{"formula": "monoclinic PbSi₉", "sg": "C2", "xc": "PBEsol", "volume per atom [Å³ per atom]": 16.6}
{"formula": "wurtzite InAs", "xc": "PBE", "volume per atom [Å³ per atom]": 29.6, "measured": "InAs (F-43m): volume 27.79 Å³/atom (diffraction)"}